Formula	Symmetry	System	Functional	Calculated Eg (direct) [eV]	experiment
MoSSe	-	sheet	HSE06	2.252	-
Al2 Lu1 O6 Y1	P-3m1, no. 164	(10-10) plane strained biaxially by +1%	PBE0@PBE	6.435	-
O4 Sn1 W1	Pnna, no. 52	(010) plane strained biaxially by -1.2%	HSE06@PBE	1.976	unstrained O4 Sn1 W1 (β (cubic), P213): band gap = 2.7 eV (direct, approximate)
As1 O10 P1 Sb2	C2, no. 5	-0.75% [001] uniaxial strain	HSE06@PBE	3.903	-
Li3 Nb1 S4	P-43m, no. 215	(001) plane strained biaxially by +2.25%	HSE06@PBE	4.346	-
SiGe	Ama2	+1.6% uniaxial strain along [100], other dimensions held	PBE0	1.692	-
Br2 O1 Sr2	Cmmm, no. 65	-	HSE06@PBE	4.950	-
As2 Sb2 Se3 Te3	Pm, no. 6	+2.4% [100] uniaxial strain	HSE06@PBE	0.656	-
Pb1 S2 Zn1	P-6m2, no. 187	-	rev-vdW-DF2	0.527	-
In1 Se1	-	ultrathin sheet	HSE06	2.282	-
Ca1 Cl2	R-3m, no. 166	-	LDA+SOC	5.100	Ca1 Cl2 (Pnnm): band gap = 10.5 eV (single crystal, XPS and quantum yield)
InGaN2	Cm	+3% uniaxial strain along [100], other dimensions held	HSE06@PBE	1.046	In0.5Ga0.5N (alloy, wurtzite, P63mc): band gap = 1.75 eV (film, 295 K, optical absorption)
BaPb3Al2Nb2O12	I4mm	-	PBE	1.062	-
orthorhombic FeS2	-	+1.6% [001] uniaxial strain	GW (G0W0 from PBE)	1.022	-
cubic CsSnCl3	Pm-3m	-	PBEsol	0.587	optical gap = 2.83 eV (at room temperature, by diffuse reflectance, on a powder)
ordered GaTe0.5Se0.5	P-3m1, no. 164	uniaxial strain ∥ [1-100]: +1.5%, transverse dimensions constant	PBE0	1.687	GaTe0.5Se0.5 (alloy, monoclinic, C2/m): band gap = 1.8 eV (nanostructure, photoluminescence)
Cl1 F1 Li2	P4/mmm, no. 123	uniaxial strain ∥ [100]: +3%, transverse dimensions constant	GW (G0W0 from PBE)	9.566	-
ordered Ge0.5Si0.5S2	I-4, no. 82	(001) plane strained biaxially by +2%	HSE06@PBE	3.751	-
Al2 La1 Lu1 O6	Imm2, no. 44	-	HSE06@PBE	6.397	-
Bi2Te3	-	sheet, +0.5% biaxial strain in its plane	PBE	1.212	-
Bi2 O2 Se1	I4/mmm, no. 139	uniaxial strain ∥ [001]: -4.5%, transverse dimensions constant	HSE06@PBE	2.093	-
HfSn3O8	Cmmm	-1% biaxial strain in the (001) plane	PBEsol	1.659	-
MoSe2	-	sheet	HSE06@PBE	1.899	-
Nb2 O5	P2/m, no. 10	-3% [010] uniaxial strain	PBEsol	2.474	unstrained Nb2 O5 (orthorhombic, Pbam): band gap = 3.5 eV
La1 Na1 O6 Zr2	Fm-3m, no. 225	-	HSE06@PBE	4.833	-
ordered In0.5Al0.5Sb	P-4m2, no. 115	(001) plane strained biaxially by +1.5%	GW (G0W0 from PBE)	1.051	-
pyrite-type RuS2	Pa-3	+1.5% biaxial strain in the (001) plane, other dimensions held	TPSS	1.023	unstrained RuS2 (Pa-3): smallest direct gap = 1.85 eV
Hf2 In1 N5 Y2	R-3m, no. 166	-	r2SCAN	1.250	-
cubic PbTiO3	Pm-3m, no. 221	3 GPa	RPBE	1.687	-
Ge1 O8 Si2 Sn1	Pm, no. 6	(100) plane strained biaxially by -0.75%	HSE06@PBE	4.417	-
Ag1 Cs1 F2	P4/mmm, no. 123	-	GW (G0W0 from PBE)	3.812	-
B2 CsCl	-	(111) plane strained biaxially by -1.5%	r2SCAN	5.888	unstrained CsCl (Pm-3m): band gap = 8.2 eV